Calculated properties

PBEsol gives InGa$_2$P$_3$ (R3) a ρ$_{calc}$ of 4.416 g/cm^3, a nearest-neighbor distance averaged over all atoms of 2.382 Å, a unit-cell edge length a of 6.816 Å, a unit-cell parameter c of 19.47 Å and an average distance from the P site to its 4 nearest neighbors of 2.420 Å. PBEsol gives alpha-MgSO$_4$ (-2.25% uniaxial strain along [010], other dimensions held) a conduction-band effective mass of 0.50 mₑ. PBEsol predicts that beta-Ge$_3$N$_4$ (P6$_3$/m) has a mean atomic volume of 12.4 Å³/atom. PW91 gives CoSbS (P2$_1$3) (-2.4% biaxial strain in the (001) plane) a mean atomic volume of 16.3 Å³/atom. In the lab, unstrained CoSbS (Pmn21) shows a volume of 17.15 Å³/atom (diffraction). PBE predicts that normal spinel Mg$_2$SnO$_4$ (remark: without LO-TO splitting) has a highest Γ-point phonon frequency of 677 cm-1. MACE-MPA-0+D3(BJ) (machine-learned potential) gives In4TeSeS2 (P3m1, trigonal) a mean atomic volume of 29.8 Å³/atom. MACE-MPA-0+D3(BJ) (machine-learned potential) gives ordered MoSe$_{1.5}$Te$_{0.5}$ (Pmm2) (-1.5% biaxial strain in the (010) plane) a strain energy per atom of 5.440 meV atom⁻¹ and an average in-plane normal stress (+ tensile, − compressive) of -2.735 GPa. PBEsol gives Ni$_3$Cu$_3$Sn$_2$ (P$\bar{6}$m2) a mean atomic volume of 13.1 Å³/atom. HSE06 predicts that ilmenite ZnSnO$_3$ (+1% biaxial strain in the (0001) plane) has a calculated bandgap energy of 3.08 eV. When unstrained ZnSnO3 (R-3) is measured, the band gap is 3.7 eV (powder, optical absorption). PET-OMat-S+D3(BJ) (machine-learned potential) predicts that ZrSi$_2$O$_6$ (C222) (at 1.5 GPa) has a mean atomic volume of 16.9 Å³/atom. PBE predicts that Ag$_2$NiSn (Pmmn) has a mean atomic volume of 17.1 Å³/atom. LDA gives ZrSn2GeSi2N8 (Pm) (-3% uniaxial strain along [001]) a strain energy per atom of 1.907 meV atom⁻¹ and a uniaxial tensile stress (negative in compression) of -1.355 GPa.